Crystal & Symmetry & Case & Method & Remark & Result & measured \\
\hline
rutile-type IrO$_2$ & - & uniaxial strain ∥ [001]: -1.5% & DFT-PBEsol & - & phonon-limited basal-plane resistivity at room temperature 6.929 μΩ·cm; phonon-limited electrical resistivity ρ$_c$ at room temperature 11.88 μΩ·cm; electron-phonon coupling constant λ 0.159; average distance an electron travels between collisions at room temperature 16.02 nm & unstrained IrO2 (rutile, P42/mnm): resistivity 28 μΩ cm (single crystal, in the basal plane, 300 K, resistivity), resistivity 49 μΩ cm (single crystal, along c, 300 K, resistivity) \\
Nb$_4$C$_3$ & I4/mmm & with the lattice vectors of W$_4$C$_3$ & DFT-PBEsol & - & phonon-limited basal-plane resistivity at room temperature 24.80 μΩ·cm; phonon-limited electrical resistivity ρ$_c$ at room temperature 64.83 μΩ·cm; electron-phonon coupling constant λ 0.582; average distance an electron travels between collisions at room temperature 5.334 nm & - \\
VZrB$_4$ & P6/mmm & 1/1 superlattice & DFT (r2SCAN) & doubtful: two programs disagree under PBEsol & phonon-limited basal-plane resistivity at room temperature 7.796 μΩ·cm & - \\
RhNiBaGe$_2$ & I$\bar{4}$m2 & - & DFT (r2SCAN) & - & phonon-limited basal-plane resistivity at room temperature 34.62 μΩ·cm; phonon-limited electrical resistivity ρ$_c$ at room temperature 106.6 μΩ·cm; electron-phonon coupling constant λ 0.455; average distance an electron travels between collisions at room temperature 4.245 nm & - \\
Sc2CS & R-3m & - & DFT-PBEsol & doubtful & phonon-limited basal-plane resistivity at room temperature 36.10 μΩ·cm; phonon-limited electrical resistivity ρ$_c$ at room temperature 43.31 μΩ·cm; electron-phonon coupling constant λ 0.129; average distance an electron travels between collisions at room temperature 21.21 nm & - \\
ZrNbCGa & P$\bar{3}$m1 & - & DFT (r2SCAN) & - & phonon-limited basal-plane resistivity at room temperature 47.61 μΩ·cm; phonon-limited electrical resistivity ρ$_c$ at room temperature 41.96 μΩ·cm; electron-phonon coupling constant λ 0.373; average distance an electron travels between collisions at room temperature 6.898 nm & - \\
Al$_2$ZrHf$_3$ & P$\bar{3}$m1 & - & DFT (r2SCAN) & - & phonon-limited basal-plane resistivity at room temperature 54.42 μΩ·cm; phonon-limited electrical resistivity ρ$_c$ at room temperature 36.40 μΩ·cm; electron-phonon coupling constant λ 0.596; average distance an electron travels between collisions at room temperature 2.936 nm & - \\
Ga$_2$YLaSi$_2$ & P$\bar{3}$m1 & with the lattice vectors of LaYGa$_2$Al$_2$ & DFT-PBEsol & - & phonon-limited basal-plane resistivity at room temperature 36.15 μΩ·cm; phonon-limited electrical resistivity ρ$_c$ at room temperature 62.05 μΩ·cm; electron-phonon coupling constant λ 0.480; average distance an electron travels between collisions at room temperature 6.682 nm & - \\